compound, space group, case, functional, average volume per atom [Å³ per atom], experimental value
orthorhombic ordered GaTe₀.₅Se₀.₅, "Pmma, No. 51", -, HSE06+D3, 26.1, -
chalcopyrite-ordered GaSb₀.₅As₀.₅, -, -, r2SCAN+rVV10, 25.4, -
Os2AsP3, Pm, -, r2SCAN+rVV10, 15.2, -
orthorhombic cesium cadmium telluride Cs₂CdTe₂, "Ibam, No. 72", -, r2SCAN+rVV10, 44.9, -
monoclinic sodium cerate (Na₂CeO₃), "C2/c, No. 15", -, r2SCAN meta-GGA, 14.2, -
tetragonal CsB₃H, "I4/mmm, No. 139", -, r2SCAN+rVV10, 14.8, -
cubic sodium indium oxide NaIn₂O₄, "Fd-3m, No. 227", -, r2SCAN meta-GGA, 14.1, -
tetragonal silver gallium aluminum telluride Ag₄Ga₃AlTe₈, "P-4, No. 81", -, r2SCAN+rVV10, 30.2, -
hexagonal lead scandium nitride Pb₂Sc₈N₇, "P6₃/mmc, No. 194", -, r2SCAN+rVV10, 14.1, -
NaAgMgSiO4, Pc, -, r2SCAN meta-GGA, 12.8, -
orthorhombic cesium neodymium zinc telluride CsNdZnTe₃, "Cmcm, No. 63", -, r2SCAN meta-GGA, 38.6, "volume 36.83 Å³/atom (153 K, diffraction)"
rhombohedral intermetallic Sr₂IrBe, "R3m, No. 160", -, r2SCAN meta-GGA, 29.1, -
orthorhombic RbTaI₂Br₄, "Ama2, No. 40", -, r2SCAN+rVV10, 38.5, -
Mn4Ir6Ga3, I4/mmm, -, r2SCAN meta-GGA, 14.1, -
SrLa2O4, R-3m, -, r2SCAN+rVV10, 16.7, -
triclinic scandium gallium rhodium oxide Sc₂Ga₅RhO₁₂, "P-1, No. 2", -, r2SCAN meta-GGA, 11.3, -
hexagonal Zr₂CN, "P6₃/mmc, No. 194", -, r2SCAN meta-GGA, 12.9, -
Sc2MoO6, P2/c, -, r2SCAN meta-GGA, 10.8, -
orthorhombic intermetallic Hf₃Cu₂Sn, "Cmcm, No. 63", non-spin-polarized, r2SCAN meta-GGA, 19.1, -
orthorhombic Pd₆SiSb, "Pmc2₁, No. 26", -, r2SCAN meta-GGA, 15.9, -
triclinic Mn₃In₃TiSbO₁₂, "P1, No. 1", -, r2SCAN+U, 11.9, -
orthorhombic cobalt tungsten nitride Co₂WN₃, "Cmc2₁, No. 36", -, r2SCAN meta-GGA, 11.3, -
cubic CdSeS, "P2₁3, No. 198", -, r2SCAN+rVV10, 22.6, -
BaPt12, I4/mmm, -, r2SCAN meta-GGA, 17.3, -
AuIn15Mo8O48, Cm, -, r2SCANh, 12.2, -
trigonal intermetallic Pd₂PtAl₆, "P3m1, No. 156", -, r2SCAN meta-GGA, 17.0, -
hexagonal Ba₃Ca₄H₁₂Br₂, "P-6, No. 174", -, r2SCAN meta-GGA, 16.5, -
triclinic Li₃Cu₃Zn₂Al₆SeS₁₃, "P1, No. 1", -, HSE06 hybrid DFT, 19.4, -
tetragonal La₃Co₄Si₂B₂Br, "I-4m2, No. 119", -, GGA-PBEsol, 17.5, -
Ag3B5O9, P212121, -, r2SCAN meta-GGA, 10.3, "volume 10.33 Å³/atom (293 K, diffraction)"
rhombohedral intermetallic Zr₂₆Pd₂₁Cu₅Sn₂₆, "R3, No. 146", -, r2SCAN meta-GGA, 21.1, -
rhombohedral ordered Hg₀.₅Zn₀.₅O, "R-3m, No. 166", -, r2SCAN+rVV10, 13.2, -